Calculated properties

PBE predicts that the (0001) surface of hexagonal diamond Si (P63/mmc) (9.5 Å film, hydrogen-capped) has a surface energy relative to the bulk and H2 molecules of 0.103 J/m².
PBE+D3(BJ) predicts that a sheet of germanium disulfide (GeS2) (P42/nmc, no. 137) (3 layers) has a mean distance to the nearest neighbour of 2.250 Å, a height between the outermost atoms of 13.69 Å and a mean spacing of the layers of 5.421 Å.
PBEsol predicts that V_Be^× in beryllium selenide (BeSe) (P63mc, no. 186) (under -3% of biaxial strain in the (0001) plane, 36-atom cell) (remark: doubtful) has a net spin moment of the cell of 0.160 μB and a largest spin moment on one atom of 0.022 μB.
PBEsol gives Ta2GeTe (Imm2, no. 44) a volume of 19.0 Å³ per atom.
r²SCAN predicts that Zr2Ti3MoN6 (Cm, no. 8) has a calculated band gap of 0.00 eV.
PBE+D3(BJ) predicts that As substituting for S (next to 3 W) in TaWS2Se2 (P3m1) (under -2.4% of biaxial strain in the (0001) plane, 25% As) has a lattice constant a of 3.211 Å, a lattice constant c of 12.49 Å, a mean distance from the doped site to its 3 nearest neighbours of 2.609 Å and a change in volume per atom of 0.423 %.
PBEsol gives a (110) film of zinc oxide (ZnO) (about 9 Å thick, with Fe for the outermost Zn) a density of states within about 0.2 eV of the Fermi level of 0.392 states/eV per atom, a spin polarisation near the Fermi level of -95.58 % and a largest spin moment on one atom of 3.482 μB.
r²SCAN predicts that ordered Sc0.5In0.5N (R-3m, no. 166) has a hole mass (harmonic mean over directions) of 0.426 m_e.
PBE+D3(BJ) predicts that In6Ga6Te2SSe9 (P31m, no. 157) has a mean electron mass of 0.08 electron masses.
PBEsol gives a (0001) film of AgMg3 (about 12 Å thick, with Li for the outermost Ag) a mean distance to the nearest neighbour of 3.008 Å, a height between the outermost atoms of 10.17 Å and a distance from a replaced site to the nearest atom of the rest of the film of 3.060 Å.
LDA predicts that ordered Hf1.5Zr1.5N4 (R-3m, no. 166) (remark: doubtful: it includes the strain energy of another functional's geometry) has an energy of formation of -1.93 eV per atom.
PBE gives YSc2Al2N5 (R3m, no. 160) a calculated widest gap near the Fermi level of 0.229 eV and a calculated gap between filled and empty levels of 0.229 eV.
LDA gives V_P^× in Zr6P2O (C2/m, no. 12) (27-atom cell, from the pure elements) (remark: doubtful: it includes the strain energy of another functional's geometry) a defect formation energy of 5.06 eV.
PBE+D3 predicts that V_O^× (next to 1 Ge and 2 Sn) in ordered Sn0.5Ge0.25Si0.25O2 (Cmmm, no. 65) (24-atom cell, from the pure elements) (remark: doubtful: it includes the strain energy of another functional's geometry) has a defect formation energy of 3.34 eV.
vdW-DF2 gives the (110) surface of divanadium nitride (V2N) (I41/amd, no. 141) (7.0 Å film) a density of states within about 0.2 eV of the Fermi level of 0.958 states/eV per atom.
PBE gives Nb_Ta^× in Ta2NbC3 (P-3m1, no. 164) (24-atom cell) a density of states within about 0.4 eV of the Fermi level of 0.325 states/eV per atom.
SevenNet-l3i5 (machine-learned potential) gives YNi2Rh3 (Cmmm, no. 65) an elastic Debye temperature of 348.6 K.
PBE predicts that the (11-20) MoSi3C4 surface (P3m1, no. 156) (6.2 Å film) has a mean distance to the nearest neighbour of 1.841 Å, a distance between the film's outermost nuclei of 4.988 Å and a shortest distance between two atoms of 1.768 Å.
PBE+D3(BJ) predicts that a sheet of Cu3Bi2 (P-3m1, no. 164) (1 layer) has a mean distance to the nearest neighbour of 2.544 Å, a height between the outermost atoms of 4.350 Å and a lattice constant a of 3.998 Å.
PBE gives WMoC2 (P-3m1) a density of states within about 0.2 eV of the Fermi level of 0.344 states/eV per atom and a mean Fermi velocity of 3.786 10⁵ m/s.
AM05 gives O_i^× in neighborite (sodium magnesium fluoride) (40-atom cell) a calculated widest gap near the Fermi level of 3.505 eV and a calculated gap between filled and empty levels of 3.505 eV.
PBEsol predicts that the (001) surface of Hf2Ti3N5 (Immm) (7.6 Å film) has a density of states within about 0.2 eV of the Fermi level of 0.636 states/eV per atom.
PBEsol predicts that the (11-20) surface of FeSe (P63/mmc) (3.7 Å film) (remark: doubtful) has a net moment of 0.46 μB per atom.
PBEsol predicts that Pb3CdSn2Te4Se2 (Cmmm) has a density of 7.546 g/cm³, a mean distance to the nearest neighbour of 3.053 Å, a lattice constant a of 6.205 Å, a lattice constant b of 18.66 Å, a lattice constant c of 6.233 Å and a mean distance from Te to its 6 nearest neighbours of 3.121 Å.
rev-vdW-DF2 predicts that the (11-20) In2AlP2As surface (P3m1, no. 156) (4.2 Å film) has an electron affinity of 3.82 eV.
LDA predicts that 3R-molybdenum disulfide (R3m, no. 160) has a volume of 16.9 Å³ per atom. In experiments on it, the volume is 17.68 Å³/atom (diffraction).
HSE06 gives S_Se (site 5 of 5) in ordered Cd0.2Zn0.8Se (Cm, no. 8) (1 in 15) a calculated widest gap near the Fermi level of 2.143 eV and a calculated gap between filled and empty levels of 2.143 eV. In the lab, Cd0.2Zn0.8Se (alloy, zincblende, F-43m) shows a band gap of 2.37 eV (film, 300 K, spectroscopic ellipsometry).
PBE+D3(BJ) gives a sheet of Sn4Se5S3 (Cm) (2 layers) a calculated smallest direct gap of 0.850 eV.
optB88-vdW gives a sheet of BiSbSeTe2 (R3m) (1 layer) a calculated smallest direct gap of 1.214 eV.
PET-OMat-S+D3(BJ) (machine-learned potential) predicts that Al substituting for Ga (site 3 of 4) in Ga6As5Sb (R3) (1 in 12) has a substitution energy of -0.23 eV.
PBEsol gives the (100) MgZn2O3 surface (Cmc21, no. 36) (9.7 Å film) a surface energy of 1.09 J/m².
MACE-MPA-0+D3(BJ) (machine-learned potential) predicts that ordered Cd0.25Hg0.75I0.75Br1.25 (Pmm2, no. 25) has a highest zone-centre vibration of the computed cell of 172.1 cm⁻¹ and an energy of mixing from CdHg3I8 and CdHg3Br8 in the Pmm2 structure of 6.187 meV/atom.